Simulation summary

According to WC, CaPtAu₂ (space group P4/mmm) has a density of states N(E) averaged over approximately E_F ± 0.2 eV of 0.168 states/eV per atom and an average Fermi velocity of 8.265 10⁵ m/s. At the r²SCAN level, alpha-PbO2-type germanium dioxide (biaxial ε_∥ = +1.5%, (001) plane) shows a strain energy per atom of 5.844 meV atom⁻¹ and an avg. in-plane stress (+ = tension) of 6.641 GPa. At the r²SCAN level, CuSiO₃ (copper metasilicate) (space group R-3) shows a lowest zone-center optical phonon frequency (negative if imaginary) of -736.2 cm-1. As measured, Cd0.8Hg0.2Te (alloy, F-43m) has a band gap of 1.05 eV (300 K, optical transmission). According to DD-RSH-CAM+SOC, ordered Cd₀.₈Hg₀.₂Te (space group R3m) has a computed E_g^dir of 0.900 eV. According to LDA, Sn2PtSe6 (space group P-31m) (remark: without LO-TO splitting) has a highest optical phonon frequency at Γ of 234 cm-1. According to GGA-PBEsol, GaAuO₃ (space group Cmmm) has an atomic volume of 11.5 Å3/atom. According to r²SCAN, ScMnAsO (space group P4/nmm) (biaxial ε_∥ = -0.5%, (001) plane) (remark: without LO-TO splitting) has a highest optical phonon frequency at Γ of 522 cm-1. At the HSEsol level, BiAlO₃ (space group Cm) shows a computed E_g^dir of 3.753 eV. According to HSE, Ni₃Zn (space group Pm-3m) (lattice parameters set to Ni₃Al values) has a density of states N(E) averaged over approximately E_F ± 0.2 eV of 0.414 states/eV per atom, a spin polarization near the Fermi level of -57.48 % and a maximum spin magnetic moment on a single atom of 0.585 Bohr magnetons. At the HSE06+D3 level, PdS₂Cl₆ (space group P-1) (external pressure of 1 GPa) shows a lowest zone-center optical phonon frequency (negative if imaginary) of 55.38 cm-1. According to GGA-PBEsol, CdZn2S2Se (space group C222) (+1.5% biaxial strain in the (001) plane, other dimensions held) has a lowest zone-center optical phonon frequency (negative if imaginary) of 32.45 cm-1. As measured, SrSi2 (phase not stated) has a density of 3.35 g/cm³ (cubic). According to r²SCAN, SrSi₂ (strontium disilicide) (space group P-3m1) has a unit-cell parameter a of 3.974 Å, a c of 5.152 Å, a mass per unit volume of 3.389 g/cm^3, a ⟨d_NN⟩ of 2.672 Å and a mean nearest-neighbour (NN) distance of strontium for a coordination number of 6 of 3.168 Å. According to r²SCAN, Co₂PdSn₄ (space group R-3m) (biaxial ε_∥ = +2.25%, (0001) plane) has a computed band-gap energy of 0.00 eV. At the GGA-PBEsol level, LaCu₂Zn₂ (space group I4/mmm) (biaxial ε_∥ = +2%, (110) plane) shows a computed band-gap energy of 0.00 eV. According to r²SCAN, CsRbLiRhBr₆ (space group P3m1) (biaxial ε_∥ = -1.5%, (11-20) plane) has a static relative permittivity of 7.4. At the r²SCAN level, Sc2N (space group P-3m1) shows a density of states N(E) averaged over approximately E_F ± 0.2 eV of 0.889 states/eV per atom, an average Fermi velocity of 2.503 10⁵ m/s, an unscreened plasma energy averaged over polarisation directions of 3.221 eV, an intraband plasma energy for polarisation parallel to the basal plane of 3.428 eV, a Drude plasma energy ħω_p along the c axis of 2.763 eV and an orientation-averaged ρλ product of 13.63 10⁻¹⁶ Ω m². At the RPA@r²SCAN level, W3Ru (space group Pm-3m) shows a formation energy per atom of 0.30 eV/atom. According to WC, CrGa₄ (space group Im-3m) (remark: doubtful) has a density of states N(E) averaged over approximately E_F ± 0.4 eV of 0.210 states/eV per atom. At the r²SCAN level, Ti₂ZrNi₄Sb₄ (space group I-42m) (strained +1.5% in shear between [100] and [001]) shows a strain energy per atom of 0.875 meV atom⁻¹ and a shear stress τ of 0.989 GPa. At the HSE level, BaTiV₂O₈ (space group P-3m1) (lattice parameters set to BaHfV₂O₈ values) shows a computed band-gap energy of 3.73 eV. At the r²SCAN level, Y₂Se₃ (yttrium(III) selenide) (space group C2/m) (biaxial ε_∥ = +3%, (001) plane) shows a strain energy per atom of 14.16 meV atom⁻¹ and an avg. in-plane stress (+ = tension) of 2.501 GPa. According to r²SCAN, NiPt (space group R-3m) (remark: without LO-TO splitting) has a highest optical phonon frequency at Γ of 274 cm-1. At the HSE level, Zr2MoAu (space group P4/mmm) shows a density of states N(E) averaged over approximately E_F ± 0.2 eV of 0.617 states/eV per atom and an average Fermi velocity of 4.662 10⁵ m/s. At the r²SCAN level, SnGeSi4 (space group I-4m2) shows a computed band-gap energy of 0.45 eV. According to HSE, Zn₃InO₄ (space group I-42m) (remark: doubtful: it includes the strain energy of another functional's geometry) has a formation energy per atom of -1.35 eV/atom. At the HSE level, Ba₂Ag₅BiSe₃S₃ (space group Cm) shows a computed band-gap energy of 1.83 eV. At the evGW@r²SCAN level, InGaAl₄As₆ (space group P3m1) shows a computed E_g^dir of 1.674 eV. According to PET-MAD-S 1.6 (machine-learned potential), V₁₀CuAg (space group C2/m) has a bulk modulus of 164 GPa. In the lab, HgS (F-43m) shows a highest zone-centre phonon of 177 cm⁻¹ (film, optical spectra). At the r²SCAN level, beta-mercury sulfide (space group F-43m) (remark: without LO-TO splitting) shows a highest optical phonon frequency at Γ of 157 cm-1. At the r²SCAN level, wurtzite gallium arsenide (space group P6₃mc) (-1.5% equibiaxial strain in (11-20), other strain components zero) shows a ⟨d_NN⟩ of 2.423 Å, a minimum first-shell distance around As of 2.423 Å and a maximum first-shell As–neighbour separation r_max of 2.432 Å. According to HSE, SrAl₂C₂ (space group P-3m1) (remark: doubtful: it includes the strain energy of another functional's geometry) has a formation energy per atom of -0.17 eV/atom. At the WC level, AlB2-type zirconium diboride (strained +4.5% in shear between [0001] and [1-100]) shows a density of states N(E) averaged over approximately E_F ± 0.2 eV of 0.108 states/eV per atom.